Calculated properties

HSE predicts that RbYTe2 [No. 194] has a calculated minimum direct band gap of 2.92 eV. In experiments on SnO (P4/nmm), the smallest direct gap is 2.5 eV and the density is 6.446 g/cm³ (tetragonal, 273 K). PBE0 gives alpha-SnO a calculated minimum direct band gap of 3.34 eV, a D_calc of 6.16 g cm⁻³ and a ΔE vs. competing phases of 49 meV/atom. HSE06+D3 gives Al4GeP4S [No. 156] a calculated minimum direct band gap of 1.16 eV, a D_calc of 2.75 g cm⁻³ and a ΔE vs. competing phases of 86 meV/atom. HSE predicts that Ca2H2O [P-3m1] has a calculated minimum direct band gap of 5.02 eV, a D_calc of 2.49 g cm⁻³ and a ΔE vs. competing phases of 54 meV/atom. HSE predicts that Sr4SnTe5 [No. 166] has a calculated minimum direct band gap of 2.00 eV and a calculated band gap including spin-orbit coupling of 1.78 eV. r²SCAN+U gives Cu2Ta4O11 [No. 20] a calculated minimum direct band gap of 2.29 eV. r²SCAN+U gives MgMnO3 [R-3] a calculated minimum direct band gap of 2.69 eV. HSE gives AgCu2Sc3Se6 [P2/m] a calculated minimum direct band gap of 1.52 eV. r²SCAN+U gives Fe5NbO10 [No. 2] a calculated minimum direct band gap of 2.48 eV. HSE gives InGaSe3 [No. 9] a calculated minimum direct band gap of 1.76 eV. HSE predicts that Pb3ZnO4 [No. 198] has a calculated minimum direct band gap of 3.05 eV, a calculated band gap including spin-orbit coupling of 2.96 eV, a D_calc of 7.07 g cm⁻³ and a ΔE vs. competing phases of 109 meV/atom. r²SCAN predicts that Na2CdSiO4 [No. 7] has a calculated minimum direct band gap of 3.13 eV. GGA-PBEsol predicts that Bi2PdO4 [P4/ncc] has a calculated minimum direct band gap of 0.70 eV. HSE gives SrWON2 [No. 38] a calculated minimum direct band gap of 3.03 eV. Experimentally, BaCd2As2 (P-3m1) has a band gap of 0.73 eV (powder, photoluminescence). HSE06+D3 gives BaCd2As2 [Pnma] a calculated minimum direct band gap of 0.85 eV, a D_calc of 6.60 g cm⁻³ and a ΔE vs. competing phases of 38 meV/atom. HSE gives ZrMo6S8 [No. 2] a calculated minimum direct band gap of 0.97 eV and a calculated band gap including spin-orbit coupling of 0.87 eV.